Computed values

formula & space group & system & method & remark & result & experiment \\
\hline
CSi & Imm2 & at a pressure of 2 GPa & GGA-PBEsol & doubtful: the gap is so narrow that the bands may be crossed or inverted & theoretical band gap 0.13 eV & CSi (4H, P63mc) at ambient pressure: band gap 3.2 eV (scanning tunnelling spectroscopy) \\
AlMgZr2 & P4/mmm & - & r2SCAN+rVV10 & - & density of states within about 0.2 eV of the Fermi level 0.671 states/eV per atom; mean Fermi velocity 3.504 10⁵ m/s & - \\
ordered In0.75Ga0.25As0.75Sb0.25 & Pm & constrained to the In3GaP3Sb lattice & HSE & - & theoretical smallest direct gap 0.188 eV & - \\
SSc2Te2 & C2/c & - & GGA-PBEsol & - & formation energy -1.40 eV/atom & - \\
Al2FeRh3 & P4/mmm & - & HSE & - & theoretical band gap 0.00 eV & - \\
MoS4Te & P2/m & - & rVV10 & doubtful: the cell and its end members may not have kept one structure & energy of mixing from TeS2 and MoS2 in the R-3m structure 84.02 meV/atom & - \\
ordered Cd0.8Hg0.2S0.6Te0.4 & R3m & - & BEEF-vdW & - & theoretical band gap 0.00 eV & - \\
Ni5Al & Cmmm & -4.5% uniaxial strain along [001], other dimensions held & GGA-PBEsol & without LO-TO splitting & highest zone-center phonon 381 cm-1 & - \\